Simulation summary

MgS (magnesium monosulfide) in No. 186, (101̄0)-oriented surface, 3.5 Å film by DFT (r2SCAN) => theoretical direct band gap 1.530 eV
ordered Cd₀.₅Mg₀.₅Cl₂ in No. 12 by DFT (LDA) => theoretical direct band gap 3.783 eV
wurtzite InP in P63mc by HSE06@PBE => theoretical direct band gap 1.332 eV; vs expt.: InP (P63mc): band gap 1.42 eV (nanostructure, 300 K, photoluminescence)
fluorite cadmium difluoride in No. 225, (111)-oriented surface, 6.2 Å film by HSE06@PBE => theoretical direct band gap 5.590 eV; vs expt.: bulk CdF2 (Fm-3m): smallest direct gap 8.7 eV
ScZn₂Te₃H in No. 187, (112̄0)-oriented surface, 7.8 Å film by DFT-PBEsol => theoretical direct band gap 0.689 eV
HfMoO₅ in No. 8, (010)-oriented surface, 7.7 Å film by DFT (r2SCAN) (remark: doubtful: the cells may differ in a second way, such as a distortion that only some of them made, so their differences needn't come from the stated change) => theoretical direct band gap 2.606 eV
InGaAl₂N₄ in No. 156, (112̄0)-oriented surface, 8.1 Å film by HSE06@PBE => theoretical direct band gap 2.289 eV
CaGaGeH in P3m1, (11-20) surface, 10.4 Å film by optB86b-vdW => theoretical direct band gap 0.717 eV